Mg5Se4S (Cmc2_1), temperature: 300 | DFT (r2SCAN) | lattice thermal conductivity along c at 300 K by the Boltzmann equation in r2SCAN: 12.90 W/(m K)
Zn2TeS (I-42d), temperature: 300 | r²SCAN+rVV10 | lattice thermal conductivity along c at 300 K by the Boltzmann equation in r2SCAN: 14.00 W/(m K)
MgBe2Se3 (Cmc2_1), temperature: 300, grain: 20 | DFT (r2SCAN) | lattice thermal conductivity along c at 300 K by the Boltzmann equation in r2SCAN: 21.29 W/(m K)
Mg2SbN3 (C2/m), temperature: 300 | DFT (r2SCAN) | lattice thermal conductivity along c at 300 K by the Boltzmann equation in r2SCAN: 13.23 W/(m K)
monticellite (CaMgSiO4) (Pnma), temperature: 300 | DFT (r2SCAN) | lattice thermal conductivity along c at 300 K by the Boltzmann equation in r2SCAN: 7.69 W/(m K); vs measured: thermal conductivity = 3.31 W/(m K) (polycrystal, 98.3% dense, 308 K, steady state on a machined disk)
Ag2MgGeTe4 (I-4), temperature: 300 | DFT (r2SCAN) | lattice thermal conductivity along c at 300 K by the Boltzmann equation in r2SCAN: 1.08 W/(m K) | rise in the lattice thermal conductivity in r2SCAN at 300 K with one isotope of each element: 0.6 %
La3RhO6 (P2_1/c), temperature: 300 | DFT (r2SCAN) | lattice thermal conductivity along c at 300 K by the Boltzmann equation in r2SCAN: 1.98 W/(m K)
Ba4Nb2O9 (P-6), temperature: 300 | DFT (r2SCAN) | lattice thermal conductivity along c at 300 K by the Boltzmann equation in r2SCAN: 1.31 W/(m K)